* ZnPd$_2$Ti in P4/mmm, #123: PBEsol (remark: doubtful: the k-mesh, or the interpolation on it, may be too coarse) near-Fermi-level density of states (DOS, window half-width ≈ 0.2 eV) 0.894 states/eV per atom, ⟨v$_F$⟩ 2.760 10⁵ m/s
* B2 rhodium aluminide: PBEsol formation energy per atom -1.07 eV atom⁻¹ [experimental value: formation enthalpy -212.7 kJ/mol (powder, direct synthesis calorimetry)]
* MoNb in R-3m, #166: PET-OMat-S (machine-learned potential) energy relative to the P2/m phase 320.9 meV atom⁻¹
* ScLu$_2$LaO$_6$ in P3m1, #156: LDA (VWN) calculated band gap 3.40 eV